Cu2CdSiTe4 (space group I-4), temperature: 600, bands: hse06, carriers: electrons, doping: 19 by perturbation theory (r2SCAN) -> electronic permittivity, as AMSET was given it 11.1
La3YN4 (space group I-43m) by DFT (r2SCAN) -> net moment 0.0 μB/atom
MoWN (space group P-42_1m) by DFT-PBEsol -> shear modulus 137 GPa, Young's modulus 363 GPa
Ca3B7C13 (space group Pmm2), spin-orbit: if heavy by linear response in r2SCAN -> electron-phonon coupling λ 0.84
AlYF6 (space group Fm-3m) by PBE0 -> net moment 0.0 μB/atom
magnesium selenate (space group Imma) by DFT (r2SCAN) (remark: or more) -> hole mass in the heaviest direction 50 mₑ
TaInPtO6 (space group P4_2nm) by DFT (r2SCAN) -> density 9.16 g/cm³, energy above competing phases 91 meV/atom, cohesive energy 5.58 eV/atom
beryllium orthosilicate (space group R-3), temperature: 300, grain: 20 by Boltzmann equation in PET-MAD, on a structure that the potential relaxed and DFT didn't -> share of the lattice thermal conductivity that is tunnelling between modes at 300 K by the Boltzmann equation in a learned potential 1.50 %, share of the heat-carrying phonons' scattering that is by four-phonon collisions at 300 K by the Boltzmann equation in a learned potential 2.5 %, free path beyond which half of the heat is carried at 300 K by the Boltzmann equation in a learned potential 180.5 nm, lattice thermal conductivity along a at 300 K by the Boltzmann equation in a learned potential 49.53 W/(m K), lattice thermal conductivity along b at 300 K by the Boltzmann equation in a learned potential 49.53 W/(m K), lattice thermal conductivity along c at 300 K by the Boltzmann equation in a learned potential 81.02 W/(m K)
Bi3Ir4Sb2S3 (space group R3) by r2SCAN+rVV10 -> volume 20 Å³/atom
chromium orthoniobate (space group P-42_1m) by r2SCAN+U -> shear modulus 108 GPa, Young's modulus 279 GPa; vs experiment: CrNbO4 (alloy, P42/mnm): shear modulus = 100 GPa, Young's modulus = 253 GPa
Ba2HfTe2Se2 (space group Pbam) by r2SCAN+rVV10 -> net moment 0.0 μB/atom
V2TiCr2O10 (space group Pm) by r2SCAN+U -> volume 11 Å³/atom
MgGa11Nb3O24 (space group Cm), (40-3) surface by DFT (r2SCAN) -> surface energy 1.0 J/m2
Sn2Rh3Ge (space group P-6), spin-orbit: if heavy by the bands' velocities (r2SCAN, with PBEsol's spin-orbit correction) -> plasma energy in r2SCAN 5.40 eV
ZnOs5Ti6 (space group P4/mmm) by DFT (r2SCAN) -> resistivity at 300 K of a square wire 8 nm wide in r2SCAN 45.0 μΩ cm
Au2CaO4 (space group I4_1/a) by DFT (r2SCAN) -> volume 13 Å³/atom; vs experiment: volume = 12.86 Å³/atom (diffraction)
lithium borocarbide (space group P6_3/mmc) by hybrid DFT (HSE06) -> net moment 0.0 μB/atom
MgAg2SiTe4 (space group I-4), temperature: 900, bands: hse06, carriers: electrons, doping: 19 by AMSET without the carriers' screening of phonons (r2SCAN's bands fitted to HSE06's, with spin-orbit coupling) -> share of polar phonons in the pure crystal's scattering of electrons at 900 K 82 %, rate at which polar phonons scatter electrons in the pure crystal at 900 K 108.6 per ps, Seebeck coefficient with 10¹⁹ electrons per cm³ at 900 K by AMSET -381 μV/K
Ti2CaO5 (space group Cmcm) by DFT (r2SCAN) (remark: without LO-TO splitting) -> top optical phonon 746 cm-1
Dy2Ni2Sb (space group P4/mbm) by DFT (r2SCAN) -> density 9.60 g/cm³, states at Fermi level 0.615 per eV per atom
1T-platinum disulphide (space group P-3m1) by hybrid DFT (HSE06) -> theoretical band gap 0.8 eV; vs experiment: band gap = 0.95 eV
Al4GaZn3 (space group R-3m) by DFT (r2SCAN) -> shear modulus 26 GPa, Young's modulus 70 GPa
Y2IrAlH12 (space group R3m) by r2SCANh -> energy of formation -0.5 eV/atom
MgTi4GeN4 (space group P63/mmc) by DFT (r2SCAN) -> phonon-limited resistivity at 300 K along the best direction in r2SCAN 181.92 μΩ cm, ratio of the highest to the lowest resistivity by direction in r2SCAN 1.71, phonon-limited resistivity at 77 K by Ziman's formula in r2SCAN 16.65 μΩ cm, rise of the phonon-limited resistivity with temperature at 300 K 0.445 % per K, Drude lifetime of the electrons at 300 K in r2SCAN 8.0 fs, plasma energy in r2SCAN 1.70 eV
tungsten dinitride (space group P-6m2) by G0W0 with spin-orbit coupling -> theoretical band gap 1.3 eV
GaRbSi7P2 (space group P2_1/c) by hybrid DFT (HSE06) -> theoretical least direct gap 1.40 eV, density 2.89 g/cm³, energy above competing phases 27 meV/atom
Ag2CuTaTe4 (space group P-42m), temperature: 600, bands: hse06, carriers: electrons, doping: 19 by AMSET without the carriers' screening of phonons (r2SCAN's bands fitted to HSE06's, with spin-orbit coupling) -> mobility of electrons at 600 K by AMSET 15 cm²/(V s), mobility of electrons at 600 K by AMSET along the second-best axis 13 cm²/(V s), share of polar phonons in the pure crystal's scattering of electrons at 600 K 78 %, rate at which polar phonons scatter electrons in the pure crystal at 600 K 59.8 per ps, mobility with 10¹⁹ electrons per cm³ at 600 K by AMSET 10 cm²/(V s), conductivity with 10¹⁹ electrons per cm³ at 600 K by AMSET 17 S/cm
AlInCu2SeS3 (space group P1), (0 1 0) surface plane by r2SCAN+rVV10 -> surface energy 0.6 J/m2
SrO2 (space group I4/mmm) by BSE on r2SCAN -> linear dichroism of the O K edge 16.53 Mb, depth of the O K edge's first peak under the conduction band by the Bethe-Salpeter equation 5.0 eV
GaMg2AgS4 (space group I-42m), (1 1 0) surface plane by DFT (r2SCAN) -> surface energy 0.6 J/m2
strontium titanium trioxide (space group R-3c), gap: G0W0, wavelength: 193, thickness: 500 by an independent-particle absorption spectrum (r2SCAN, shifted to G0W0's gap) -> theoretical height of the onset of absorption above the band gap 0.33 eV, refractive index at 193 nm 2.02, birefringence at 193 nm 0.023; vs experiment: SrTiO3 (Pm-3m): refractive index = 2.409 (single crystal, at 589 nm); SrTiO3 (phase not stated): size of the birefringence = 0.001 (single crystal, 99% 18O-substituted, ferroelectric, approximate low-temperature maximum, zero field, rotating analyzer)
MoZn3N4 (space group Pmn2_1) by DFT (r2SCAN) -> electronic permittivity by r2SCAN 7.04